DFT results

GGA-PBEsol gives GaAl3N4 [P3m1, trigonal] (+1.6% uniaxial strain along [0001]) an energy relative to the unstrained cell of 2.546 meV/atom and a uniaxial stress, positive in tension of 5.170 GPa. CHGNet 0.3.0 (machine-learned potential) predicts that InGaP2 [R-3m, rhombohedral] has a lowest optical phonon at the zone centre (negative if imaginary) of -224.7 cm⁻¹. GGA-PBE predicts that beta-quartz SiO2 (+2.4% biaxial strain in the (0001) plane, other dimensions held) (remark: doubtful: the differences between the cells may be largely numerical noise or rounding) has a hole mass (harmonic mean over directions) of 2.529 m_e. rev-vdW-DF2 predicts that VWMoSi6 [Fmm2, orthorhombic] has a formation energy of -0.36 eV per atom. GGA-PBEsol gives Sc2MgO4 [R3m] (at 2.5 GPa) a calculated smallest direct gap of 3.293 eV. In experiments on CdF2 (Fm-3m), the shear modulus is 33.01 GPa (fluorite, 295 K, Hill average of single-crystal constants, ultrasonic pulse), the C11 is 182.7 GPa, the C12 is 67 GPa (cubic) and the C44 is 21.75 GPa. GGA-PBEsol predicts that fluorite CdF2 [Fm-3m] has a shear modulus (Hill average) of 30.77 GPa, a Young's modulus (Hill average) of 84.45 GPa, an elastic constant C11 of 184.8 GPa, an elastic constant C12 of 72.78 GPa and an elastic constant C44 of 20.13 GPa. r2SCAN meta-GGA predicts that HfTiZr2O8 [I-42m, tetragonal] has a volume of 11.0 Å³ per atom. As measured, ZrO2 (P21/c) has a volume of 11.70 Å³/atom (diffraction). rigid-ion Morse (force field) predicts that anatase-type ZrO2 has a volume of 14.2 Å³ per atom. GGA-PBE gives Rh2Cu [I4/mcm, tetragonal] (+1.5% biaxial strain in the (100) plane) a density of states within about 0.2 eV of the Fermi level of 1.381 states/eV per atom, a spin polarisation near the Fermi level of -16.73 %, a largest spin moment on one atom of 0.871 μB, an energy relative to the unstrained cell of 1.113 meV/atom and a mean in-plane stress, positive in tension of 0.568 GPa. PBE+D3(BJ) gives ScSe [P-3m1, trigonal] (+1% biaxial strain in the (0001) plane) a strain normal to the (0001) plane of -0.759 %. GGA-PBE gives Ti4C3N [Pm-3m, cubic] a density of states within about 0.2 eV of the Fermi level of 0.222 states/eV per atom. RPBE predicts that BaMn2SbBi [P3m1, trigonal] (on the lattice of CaMn2SbBi) has a density of states within about 0.2 eV of the Fermi level of 0.460 states/eV per atom and a largest spin moment on one atom of 3.267 μB. rev-vdW-DF2 gives Ti4S7Se [P3m1, trigonal] a volume of 19.5 Å³ per atom. DFT-LDA gives Mn3HgSTe3 [P3m1, trigonal] a net magnetic moment of 1.81 μB per atom. GGA-PBE gives PdO2 [I4_1/amd, tetragonal] (-1.5% uniaxial strain along [001], other dimensions held) a mean distance to the nearest neighbour of 1.977 Å, a shortest distance from O to its first shell of neighbours of 1.977 Å and a longest distance from O to its first shell of neighbours of 2.035 Å. GGA-PBEsol predicts that Pt2NI [P-4m2, tetragonal] has a lattice constant a of 3.346 Å, a density of 12.05 g/cm³ and a mean distance to the nearest neighbour of 2.210 Å.